Computed values

At the HSE06 hybrid DFT level, stannite-type CuZn₂GaSe₄ shows a highest zone-centre vibrational wavenumber from HSE06, excluding the LO shift of 245 1/cm, a HSE06 integrated intensity of the strongest infrared band of 448 km/mol per formula unit, a volume-normalised total infrared band strength at the HSE06 level of 7.28 km/mol per Å³, a strongest IR line intensity normalized to the sum of all IR intensities, calculated with HSE06 of 34 % and a HSE06 frequency of the most intense IR mode of 208 1/cm.

At the HSE06 hybrid DFT level, trirutile nickel tantalate shows a highest zone-centre vibrational wavenumber from HSE06, excluding the LO shift of 899 1/cm, a HSE06 integrated intensity of the strongest infrared band of 3986 km/mol per formula unit, a volume-normalised total infrared band strength at the HSE06 level of 126.67 km/mol per Å³, a strongest IR line intensity normalized to the sum of all IR intensities, calculated with HSE06 of 31 % and a HSE06 frequency of the most intense IR mode of 280 1/cm.

According to HSE06+D3, lead metastannate (R3̄, no. 148) has a highest zone-centre vibrational wavenumber from HSE06, excluding the LO shift of 661 1/cm, a strongest IR line intensity normalized to the sum of all IR intensities, calculated with HSE06 of 39 %, a HSE06 integrated intensity of the strongest infrared band of 1577 km/mol per formula unit, a volume-normalised total infrared band strength at the HSE06 level of 49.82 km/mol per Å³ and a HSE06 frequency of the most intense IR mode of 453 1/cm.

According to HSE06 hybrid DFT, inverse trirutile Cr₂WO₆ has a highest zone-centre vibrational wavenumber from HSE06, excluding the LO shift of 888 1/cm, a HSE06 integrated intensity of the strongest infrared band of 3917 km/mol per formula unit, a volume-normalised total infrared band strength at the HSE06 level of 130.14 km/mol per Å³, a strongest IR line intensity normalized to the sum of all IR intensities, calculated with HSE06 of 32 % and a HSE06 frequency of the most intense IR mode of 607 1/cm.

Measurements on Sr2NiWO6 (I4/m) find a highest zone-centre phonon of 850 cm⁻¹ (powder, Raman). According to HSE06 hybrid DFT, strontium nickel tungstate (I4/m, no. 87) has a highest zone-centre vibrational wavenumber from HSE06, excluding the LO shift of 872 1/cm, a HSE06 integrated intensity of the strongest infrared band of 2789 km/mol per formula unit, a volume-normalised total infrared band strength at the HSE06 level of 82.93 km/mol per Å³ and a strongest IR line intensity normalized to the sum of all IR intensities, calculated with HSE06 of 27 %.

At the HSE06 hybrid DFT level, Li₂Cu₂MgSi₄O₁₂ (P1̄, no. 2) shows a highest zone-centre vibrational wavenumber from HSE06, excluding the LO shift of 1083 1/cm, a HSE06 integrated intensity of the strongest infrared band of 2151 km/mol per formula unit, a volume-normalised total infrared band strength at the HSE06 level of 65.67 km/mol per Å³ and a strongest IR line intensity normalized to the sum of all IR intensities, calculated with HSE06 of 15 %.

According to HSE06+D3, aluminum monosulfide (R3m, no. 160) has a highest zone-centre vibrational wavenumber from HSE06, excluding the LO shift of 520 1/cm, an absolute Raman efficiency of the dominant line above 50 cm⁻¹ at the HSE06 level of 1807.3 10⁻⁹ per cm and steradian, a fraction of the total integrated Raman intensity in the strongest peak (HSE06) of 78 %, a HSE06-calculated total Raman efficiency S_tot for shifts above 50 cm⁻¹ without LO lines of 2322.8 10⁻⁹ per cm and steradian and a position of the strongest Raman peak (HSE06) of 219 1/cm.

According to HSE06 hybrid DFT, CuCdVO₄ (Cmcm, no. 63) has a highest zone-centre vibrational wavenumber from HSE06, excluding the LO shift of 875 1/cm, a HSE06 integrated intensity of the strongest infrared band of 1618 km/mol per formula unit, a volume-normalised total infrared band strength at the HSE06 level of 59.23 km/mol per Å³ and a strongest IR line intensity normalized to the sum of all IR intensities, calculated with HSE06 of 31 %.

At the HSE06 hybrid DFT level, InAl(BO3)2 (R-3) shows a highest zone-centre vibrational wavenumber from HSE06, excluding the LO shift of 1277 1/cm, an absolute Raman efficiency of the dominant line above 50 cm⁻¹ at the HSE06 level of 21.1 10⁻⁹ per cm and steradian, a HSE06-calculated total Raman efficiency S_tot for shifts above 50 cm⁻¹ without LO lines of 49.0 10⁻⁹ per cm and steradian, a fraction of the total integrated Raman intensity in the strongest peak (HSE06) of 43 % and a position of the strongest Raman peak (HSE06) of 504 1/cm.

At the HSE06 hybrid DFT level, stannite-type silver zinc tin sulfide shows a highest zone-centre vibrational wavenumber from HSE06, excluding the LO shift of 345 1/cm, a HSE06 integrated intensity of the strongest infrared band of 593 km/mol per formula unit, a volume-normalised total infrared band strength at the HSE06 level of 10.23 km/mol per Å³, a strongest IR line intensity normalized to the sum of all IR intensities, calculated with HSE06 of 31 % and a HSE06 frequency of the most intense IR mode of 330 1/cm.

According to HSE06 hybrid DFT, Ba₂CuO₂Cl (R3̄m, no. 166) has a highest zone-centre vibrational wavenumber from HSE06, excluding the LO shift of 635 1/cm, an absolute Raman efficiency of the dominant line above 50 cm⁻¹ at the HSE06 level of 167.3 10⁻⁹ per cm and steradian, a HSE06-calculated total Raman efficiency S_tot for shifts above 50 cm⁻¹ without LO lines of 181.1 10⁻⁹ per cm and steradian, a fraction of the total integrated Raman intensity in the strongest peak (HSE06) of 92 % and a position of the strongest Raman peak (HSE06) of 249 1/cm.

According to HSE06 hybrid DFT, Cu₂ZnSiSeS₃ (P1, no. 1) has a highest zone-centre vibrational wavenumber from HSE06, excluding the LO shift of 497 1/cm, a HSE06 integrated intensity of the strongest infrared band of 534 km/mol per formula unit, a volume-normalised total infrared band strength at the HSE06 level of 14.32 km/mol per Å³, a strongest IR line intensity normalized to the sum of all IR intensities, calculated with HSE06 of 24 % and a HSE06 frequency of the most intense IR mode of 491 1/cm.

At the HSE06 hybrid DFT level, YCrO₄F (C2/m, no. 12) shows a highest zone-centre vibrational wavenumber from HSE06, excluding the LO shift of 1036 1/cm, a HSE06 integrated intensity of the strongest infrared band of 1407 km/mol per formula unit, a volume-normalised total infrared band strength at the HSE06 level of 50.45 km/mol per Å³, a strongest IR line intensity normalized to the sum of all IR intensities, calculated with HSE06 of 27 % and a HSE06 frequency of the most intense IR mode of 840 1/cm.

According to HSE06 hybrid DFT, nickel tellurite (Pnma, no. 62) has a highest zone-centre vibrational wavenumber from HSE06, excluding the LO shift of 719 1/cm, an absolute Raman efficiency of the dominant line above 50 cm⁻¹ at the HSE06 level of 853.4 10⁻⁹ per cm and steradian, a HSE06-calculated total Raman efficiency S_tot for shifts above 50 cm⁻¹ without LO lines of 2087.6 10⁻⁹ per cm and steradian, a fraction of the total integrated Raman intensity in the strongest peak (HSE06) of 41 % and a position of the strongest Raman peak (HSE06) of 657 1/cm.

At the HSE06 hybrid DFT level, CaCuF₄ (I4/mcm, no. 140) shows a highest zone-centre vibrational wavenumber from HSE06, excluding the LO shift of 504 1/cm, a HSE06 integrated intensity of the strongest infrared band of 279 km/mol per formula unit, a volume-normalised total infrared band strength at the HSE06 level of 18.59 km/mol per Å³ and a strongest IR line intensity normalized to the sum of all IR intensities, calculated with HSE06 of 20 %.

At the HSE06 hybrid DFT level, CuZn₂GaTe₄ (I4̄2m, no. 121) shows a highest zone-centre vibrational wavenumber from HSE06, excluding the LO shift of 203 1/cm, a HSE06 integrated intensity of the strongest infrared band of 336 km/mol per formula unit, a volume-normalised total infrared band strength at the HSE06 level of 4.60 km/mol per Å³ and a strongest IR line intensity normalized to the sum of all IR intensities, calculated with HSE06 of 32 %.

At the HSE06 hybrid DFT level, Cu(IO3)2 (P21) shows a highest zone-centre vibrational wavenumber from HSE06, excluding the LO shift of 841 1/cm, an absolute Raman efficiency of the dominant line above 50 cm⁻¹ at the HSE06 level of 311.0 10⁻⁹ per cm and steradian, a HSE06-calculated total Raman efficiency S_tot for shifts above 50 cm⁻¹ without LO lines of 2028.7 10⁻⁹ per cm and steradian, a fraction of the total integrated Raman intensity in the strongest peak (HSE06) of 15 % and a position of the strongest Raman peak (HSE06) of 806 1/cm.

At the HSE06 hybrid DFT level, Zr₃TiO₈ (I4̄2m, no. 121) shows a highest zone-centre vibrational wavenumber from HSE06, excluding the LO shift of 764 1/cm, a HSE06 integrated intensity of the strongest infrared band of 5482 km/mol per formula unit, a volume-normalised total infrared band strength at the HSE06 level of 121.18 km/mol per Å³, a strongest IR line intensity normalized to the sum of all IR intensities, calculated with HSE06 of 34 % and a HSE06 frequency of the most intense IR mode of 525 1/cm.

According to HSE06 hybrid DFT, Na₆CdI₈ (Fm3̄m, no. 225) has a highest zone-centre vibrational wavenumber from HSE06, excluding the LO shift of 170 1/cm, a HSE06 integrated intensity of the strongest infrared band of 1233 km/mol per formula unit, a volume-normalised total infrared band strength at the HSE06 level of 2.86 km/mol per Å³, a strongest IR line intensity normalized to the sum of all IR intensities, calculated with HSE06 of 80 % and a HSE06 frequency of the most intense IR mode of 110 1/cm.

According to HSE06 hybrid DFT, Fe₄Ti₂O₉ (Cc, no. 9) has a highest zone-centre vibrational wavenumber from HSE06, excluding the LO shift of 751 1/cm, a HSE06 integrated intensity of the strongest infrared band of 1286 km/mol per formula unit, a volume-normalised total infrared band strength at the HSE06 level of 126.39 km/mol per Å³ and a strongest IR line intensity normalized to the sum of all IR intensities, calculated with HSE06 of 7 %.

At the HSE06 hybrid DFT level, ZnGaAsS (R3m) shows a highest zone-centre vibrational wavenumber from HSE06, excluding the LO shift of 310 1/cm, a dS/dΩ of the strongest Raman line within 150–450 cm⁻¹ (HSE06) of 415.4 10⁻⁹ per cm and steradian, a sum of HSE06 scattering efficiencies of all Raman peaks from 150 to 450 cm⁻¹ excluding longitudinal optical phonons of 1175.9 10⁻⁹ per cm and steradian and a fraction of the full spectrum's integrated Raman intensity due to the strongest line from 150 to 450 cm⁻¹, calculated with HSE06 of 34 %.

According to HSE06 hybrid DFT, Ca₃SbCl₃ (Pm3̄m, no. 221) has a highest zone-centre vibrational wavenumber from HSE06, excluding the LO shift of 256 1/cm, an absolute Raman efficiency of the dominant line above 50 cm⁻¹ at the HSE06 level of 0.0 10⁻⁹ per cm and steradian and a HSE06-calculated total Raman efficiency S_tot for shifts above 50 cm⁻¹ without LO lines of 0.0 10⁻⁹ per cm and steradian.

According to HSE06+D3, ZnInAlS₄ (R3m, no. 160) (remark: relaxed again to a c axis 10% shorter than its try's) has a highest zone-centre vibrational wavenumber from HSE06, excluding the LO shift of 493 1/cm, a strongest IR line intensity normalized to the sum of all IR intensities, calculated with HSE06 of 26 %, a HSE06 integrated intensity of the strongest infrared band of 864 km/mol per formula unit and a volume-normalised total infrared band strength at the HSE06 level of 24.20 km/mol per Å³.

In experiments on CdFe2O4 (Fd-3m), the highest zone-centre phonon is 644 cm⁻¹ (powder, Raman). According to HSE06 hybrid DFT, spinel cadmium ferrite (Fd3̄m, no. 227) has a highest zone-centre vibrational wavenumber from HSE06, excluding the LO shift of 677 1/cm, a HSE06 integrated intensity of the strongest infrared band of 3746 km/mol per formula unit, a volume-normalised total infrared band strength at the HSE06 level of 73.02 km/mol per Å³, a strongest IR line intensity normalized to the sum of all IR intensities, calculated with HSE06 of 62 % and a HSE06 frequency of the most intense IR mode of 284 1/cm.